Computed values

With RPBE, we obtain for the (11-20) face of TiSiC2 (#186) (4.8 Å thick layer) (remark: doubtful: the gap is so narrow that the bands may be crossed or inverted) a calculated direct band gap of 0.275 eV.

With r²SCAN, we obtain for the (10-10) face of hcp Y (#194) (18.7 Å thick layer) an average nearest-neighbor distance of 3.519 Å, a slab thickness between the outermost nuclei of 16.80 Å and a minimum interatomic distance of 3.449 Å.

With PBE, we obtain for the (001) face of NbYO4 (#13) (10.5 Å thick layer) a surface energy γ of 0.83 J/m2.

With PBE+D3(BJ), we obtain for the (11-20) face of SnAgAu2 (#187) (6.2 Å thick layer) a calculated E_g of 0.00 eV.

With PBEsol, we obtain for the (11-20) face of AlGa2SbAs2 (#156) (6.2 Å thick layer) an ionisation energy of 4.99 eV.

With PBEsol, we obtain for Sr at the Ca position (SrCa) in CaSi2 (#12) (1 out of 12) a density of states N(E) averaged over approximately E_F ± 0.4 eV of 0.290 states/eV per atom.

Calculations on TaTi3Si8 (#21) with r²SCAN yield a density of states N(E) averaged over approximately E_F ± 0.4 eV of 0.261 states/eV per atom.

With PBE, we obtain for a neutral Sc vacancy (site 2 of 2) in Sc3InN4 (I4/mmm) (32-atom cell) (remark: doubtful: the moment doesn't fit the electron count, so bands are partly filled on this k-mesh) a total spin magnetic moment of the cell of 1.148 μ_B and a max. atomic spin moment m_s of 0.129 μ_B.

Calculations on the (001) surface of InGaAlN3 (P21) (9.8 Å film) with SCAN (remark: doubtful: it includes the strain energy of another functional's geometry) yield a surface energy γ of 2.20 J/m2.

Calculations on P at the O position (PO) (4-fold site) in TiHfSr2O6 (#87) (1 out of 24) with PBE yield a substitutional energy of 7.19 eV.

In the lab, bulk SiC (cubic, F-43m) shows a smallest direct gap of 6.0 eV (300 K). Calculations on the (10-10) face of 4H-SiC (8.0 Å film with H-terminated surfaces) with HSE06@PBE yield a calculated direct band gap of 3.771 eV.

With LAK, we obtain for a 2D sheet of BN an ionisation energy of 6.05 eV.

Calculations on BiLaBa (#44) with PBE yield a density of states N(E) averaged over approximately E_F ± 0.2 eV of 1.429 states/eV per atom.

Calculations on NiCo2Si6 (#139) with r²SCAN yield an average volume per atom of 12.6 Å^3/atom.

Calculations on the (11-20) surface of Ge5Si2C (P3m1) (3.8 Å film) with PBEsol yield an average nearest-neighbor distance of 2.190 Å, a slab thickness between the outermost nuclei of 2.813 Å and a minimum interatomic distance of 1.833 Å.

Experiment gives MgO (Fm-3m) an ionisation energy of 9.1 eV (UPS). With r2SCAN+rVV10, we obtain for the (110) face of periclase (MgO) (8.9 Å thick layer) an ionisation energy of 4.89 eV.

Calculations on AlInO3 (#160) with r²SCAN yield an effective mass of electrons of 0.28 m₀.

Calculations on the (0001) face of beta-Si3N4 (#176) (4.4 Å thick layer) with PBEsol yield an average nearest-neighbor distance of 1.670 Å, a slab thickness between the outermost nuclei of 3.614 Å and a minimum interatomic distance of 1.613 Å.

Calculations on AlZr2Sb (#31) with PBEsol yield a lattice parameter a of 4.077 Å, a b of 7.244 Å, a unit-cell edge length c of 5.596 Å, a ρ_calc of 6.656 g/cm3, an average nearest-neighbor distance of 2.775 Å and a mean Sb–neighbor distance (9 nearest neighbors) of 2.895 Å.

Calculations on Al substituting for Ge in a sheet of GeSe2 (8.33% Al) with PBE yield an E_vac − E_F of 4.99 eV.

Calculations on TiTaC2 (#123) with PBE yield an average volume per atom of 10.7 Å^3/atom.

Experiment gives Sn3N4 (Fd-3m) an ionisation energy of 5.9 eV (film). Calculations on the (0001) face of beta-Sn3N4 (6.9 Å thick layer) with PBE yield an ionisation energy of 5.32 eV.

With rSCAN, we obtain for Te at the S position (TeS) in SnPtS (#198) (1 out of 8) (remark: doubtful: it includes the strain energy of another functional's geometry) a substitutional energy of 0.91 eV.

With PW91, we obtain for the (100) face of AlSc5N6 (#12) (14.2 Å thick layer) (remark: doubtful: it includes the strain energy of another functional's geometry) a surface energy γ of 2.60 J/m2.

With PBE, we obtain for GeSc2SeS3 (#44) a ρ_calc of 3.677 g/cm3, an average nearest-neighbor distance of 2.513 Å, a lattice parameter a of 5.336 Å, a b of 5.362 Å, a unit-cell edge length c of 10.66 Å and a mean Se–neighbor distance (4 nearest neighbors) of 2.683 Å.

Calculations on In4Sb3P (P-43m) with PBE+D3 yield an average volume per atom of 33.4 Å^3/atom.

Calculations on Mo at the Ta position (MoTa) (site 3 of 3) in NbTa5C6 (#47) (dopant: Mo, 20%) with PBE yield a lattice parameter a of 3.158 Å, a b of 4.460 Å, a unit-cell edge length c of 9.467 Å, an average distance from the dopant site to its 6 nearest neighbors of 2.234 Å and an atomic volume change ΔΩ/Ω_0 of -1.117 %.

Calculations on ZnMgSSe (#156) with PBEsol yield an average volume per atom of 22.5 Å^3/atom.

Calculations on the (100) surface of RuO2 (P42/mnm) (4.5 Å film) with PBEsol yield a surface energy γ of 1.71 J/m2.

With PET-OMAD-S (machine-learned potential), we obtain for the (001) face of PdPtTe4 (#14) (13.3 Å thick layer) a surface energy γ of 0.33 J/m2.

Calculations on the (101) surface of L10 NiFe (P4/mmm) (12.1 Å film) with RPBE yield a density of states N(E) averaged over approximately E_F ± 0.2 eV of 0.756 states/eV per atom, a spin polarization around the Fermi energy of -55.97 % and a max. atomic spin moment m_s of 2.787 μ_B.

Calculations on Al12MoWTi2 (#139) with PBEsol yield a lattice parameter a of 5.360 Å and a unit-cell edge length c of 16.81 Å.